{"formula": "TaMo5", "sg": "No. 12", "xc": "PET-MAD-S 1.6 (machine-learned potential)", "remark": "without LO-TO splitting", "highest optical phonon frequency at Γ [cm^-1]": 221}
{"formula": "D022 WNi3", "case": "at 5 GPa", "xc": "PBEsol+DMFT", "highest long-lived on-site d-electron moment in the paramagnetic (PM) phase [μB]": 0.052, "maximum instantaneous local moment of a d shell [μB]": 1.048, "quasiparticle mass enhancement 1/Z": 1.164}
{"formula": "Mg3NiO4", "sg": "No. 221", "case": "+3% [110] uniaxial strain", "xc": "rigid-ion Morse (force field)", "cell volume per atom [Å³/atom]": 9.6}
{"formula": "Ti2TaNbC4", "sg": "P2/m", "xc": "DFT (PBEsol)", "θ_D from elastic constants [K]": 766.4}
{"formula": "Y4S2TeSeH4", "sg": "C2/m", "xc": "MN15-L", "hole conductivity effective mass (directional harmonic mean) [m₀]": 0.597}
{"formula": "Pb3Hf2ZrO9", "sg": "No. 156", "xc": "DFT-LDA", "remark": "doubtful: it includes the strain energy of another functional's geometry", "E_form [eV/atom]": -2.91}
{"formula": "ZnSiAs2", "sg": "R3m", "experiment": "ZnSiAs2 (chalcopyrite, I-42d): density = 4.7 g/cm³", "xc": "r2SCAN meta-GGA", "unit-cell parameter a [Å]": 3.956, "c lattice constant [Å]": 19.28, "crystallographic density D_x [g/cm³]": 4.638, "⟨d_NN⟩ [Å]": 2.355, "shortest Si–X distance (X in the first shell) [Å]": 2.283, "longest Si–neighbour distance in the first coordination sphere [Å]": 2.486}
{"formula": "Nb5Fe", "sg": "No. 123", "xc": "DFT (PBEsol)", "cell volume per atom [Å³/atom]": 16.3}
{"formula": "ZrTiNi2Cu2In2", "sg": "No. 115", "xc": "MACE-MPA-0 (machine-learned potential)", "compression modulus [GPa]": 131}
{"formula": "Sr2PdAuN", "sg": "No. 123", "xc": "HSE06 hybrid DFT", "C44 [GPa]": 23.16, "Poisson's ratio from the Hill-averaged bulk and shear moduli": 0.267, "v_L (polycrystal) [km s⁻¹]": 3.898, "v_t (polycrystal) [km s⁻¹]": 2.199, "θ_D from elastic constants [K]": 257.7}
{"formula": "BaZrO3", "sg": "I4/mcm", "case": "+1.5% biaxial strain in the (001) plane", "experiment": "unstrained BaZrO3 (Pm-3m): volume = 14.73 Å³/atom (diffraction)", "xc": "rigid-ion Morse (force field)", "remark": "doubtful", "cell volume per atom [Å³/atom]": 15.1}
{"formula": "Zr3TaC", "sg": "No. 221", "case": "using the Ti3TaC cell parameters", "xc": "r2SCAN+D3(BJ)+SOC", "density of states within about 0.2 eV of the Fermi energy [states/eV per atom]": 0.646}